GGA-PBE predicts that the monoclinic Al4GeO8(001) surface (#12) (thickness t = 7.6 Å) has a γ_surf of 1.3 J m-2.

GGA-PBEsol gives hexagonal TaWN2 (#187) a density of states within about 0.4 eV of the Fermi energy of 0.386 states/eV per atom.

DFT-LDA gives the (010) surface of Pt2NiCd (C2/m) (5.5 Å film) a density of states within about 0.2 eV of the Fermi energy of 1.647 states/eV per atom.

GGA-PBEsol predicts that the (10-10) surface of Ti2NbAl3 (P-3m1) (7.8 Å film) has a density of states within about 0.2 eV of the Fermi energy of 0.881 states/eV per atom.

DFT-LDA predicts that a 2D sheet of trigonal ordered SnSe0.5S1.5 (#164) (1L) has a computed energy band gap of 1.1 eV.

GGA-PBE gives cubic PdPt3 (#221) a GH of 59.63 GPa, a Hill Young's modulus EH of 164.7 GPa, a highest zone-center phonon frequency of the computed cell of 196.4 cm^-1, an enthalpy of mixing ΔH_mix with respect to pure Fm-3m platinum and Fm-3m palladium of -26.03 meV per atom, a ν (Hill average) of 0.381 and a longitudinal acoustic velocity (polycrystalline average) of 4.085 km s⁻¹.

PET-OMat-S (machine-learned potential) gives the trigonal InGaAsSb(11-20) surface (#156) (thickness t = 6.4 Å) a γ_surf of 0.3 J m-2.

revTPSS gives the rhombohedral Al5PAs3Sb(11-20) surface (#160) (thickness t = 4.0 Å) an electron affinity χ of 3.7 eV.

PBE+D3(BJ) gives neutral Te on the S site (Te(S)) in tetragonal Zn4Te2SeS (#111) (32-atom host supercell) a computed widest DOS gap near the Fermi level EF of 1.149 eV and a computed gap between the highest occupied and lowest unoccupied levels of 1.149 eV.

GGA-PBEsol predicts that the (110) surface of L10 CoNi (P4/mmm) (8.6 Å film) has a workfunction of 4.9 eV.

GGA-PBEsol gives cubic Mg3Ag2Te4 (#215) a cell length a of 6.479 Å.

Experiment gives SnSe (orthorhombic (GeS-type, Pnma)) an ionisation energy of 4.92 eV ((100) face, XPS secondary cut-off). HSE06@PBE gives a sheet of alpha-SnSe (Pnma) (3 layers) a valence band maximum below the vacuum level of 4.6 eV.